Within DFT-r2SCAN, the (101) surface of orthorhombic HfCuSi (Pnma) is found to have a work function Φ of 4.58 eV.
Within r2SCAN+rVV10, tetragonal Sr5P2O2 (P4/mmm) is found to have a bulk modulus K of 57 GPa.
Within DFT-r2SCAN, cubic TaMn3 (Fm-3m) is found to have a site magnetic moment (max.) of 3.83 μB, a saturation magnetization of 0.23 T, an abs(P(E_F)) of 3 % and a lowest energy among non-FM spin configurations, referenced to FM of -61 meV per magnetic atom.
Within r2SCAN+rVV10, orthorhombic HgZn2SeS2 (Cmc21) is found to have a formation energy from the elements of -0.69 eV atom⁻¹.
tetragonal Ni6SnTe2 (I-4m2) was studied in DFT-r2SCAN, where its formation energy from the elements equals -0.08 eV atom⁻¹.
Within DFT-r2SCAN, the (01-12) surface of rhombohedral Ni3(O2)4 (R-3) is found to have a work function Φ of 6.22 eV.
rhombohedral CsBaBr3 (R3c) was studied in r2SCAN+rVV10, where its formation energy from the elements equals -2.28 eV atom⁻¹.
monoclinic (HI)(I2) (P21/c) was studied in DFT-HSE06, where its calculated E_g equals 2.32 eV.
Within DFT-r2SCAN, β-DyAl3 (R-3m) is found to have a cell volume per atom of 19.1 Å³/atom.
The (001) surface of CaCoB (P4/nmm) (no spin) was studied in r2SCAN+rVV10, where its work function Φ equals 3.53 eV.
Within PBEsol+DMFT at 600 K with a fixed double counting, paramagnetic, monoclinic Hf2CoIn (C2/m) is found to have a gap in the paramagnetic DMFT spectral function of 0.0 eV, a m*/m_DFT from DMFT of 1.09, a Sommerfeld coefficient γ per formula unit from DMFT of 8.9 mJ/(mol K²), a highest DMFT-calculated instantaneous local moment along the quantization axis of 1.43 μB and a largest screened local moment along one axis from paramagnetic DMFT of 0.11 μB.
Ca2HfO4 (Pbam) was studied in PET-MAD corrected by r2SCAN, where its thermal expansion anisotropy (α_max − α_min along the cell axes) from 300 K to 1200 K in MD with a DFT-corrected potential equals 2.9 ppm/°C and its absolute value of the average linear CTE (300–1200 K) equals 12.69 ppm/°C.
The (121) surface of orthorhombic Lu3Mn4Ge4 (Immm) was studied in DFT-r2SCAN, where its surface energy equals 1.24 J/m^2.
Lu2Sn2O7 (Fd-3m) was studied in G0W0 from r2SCAN, before the exciton, where its calculated G0W0 band gap without excitonic effects equals 5.00 eV.
The (012) surface of triclinic Fe13Ge2 (P-1) was studied in DFT-PBEsol, where its work function Φ equals 4.57 eV.
Nd2Fe15Al2 (R-3m) was studied in DFT-r2SCAN, where its formation energy from the elements equals 0.01 eV atom⁻¹.
In the lab, BaSi2O2N2 (Pbcn) shows a volume of 13.27 Å³/atom (diffraction). orthorhombic BaSi2O2N2 (Pbcn) was studied in DFT-r2SCAN, where its cell volume per atom equals 13.3 Å³/atom.
hexagonal ZrCuGa (P63/mmc) was studied in DFT-r2SCAN, where its critical strain at the ideal tensile strength equals 16 % and its ideal strength under tension parallel to c equals 12.0 GPa.
Within r2SCAN+rVV10, the (010) surface of orthorhombic SiClF3 (Cmc21) is found to have a surface energy of 0.09 J/m^2.
monoclinic Hf3SnO8 (P2) was studied in QSGW with the vertex, where its QP energy gap at the vertex-corrected QSGW level equals 6.88 eV and its minimum direct band gap from QSGW with vertex corrections equals 6.88 eV.
Within r2SCAN+rVV10, rhombohedral CaMnSe2 (R-3m) is found to have a modulus of rigidity of 36 GPa and a Young modulus of 91 GPa.
LaHg3 (P63/mmc) was studied in DFT-r2SCAN, where its cell volume per atom equals 25.9 Å³/atom.
trigonal InGeTe3 (P-31m) was studied in r2SCAN+rVV10, where its bulk modulus K equals 27 GPa.
Within DFT-r2SCAN, V2SnC MAX phase (P63/mmc) is found to have a cell volume per atom of 13.5 Å³/atom.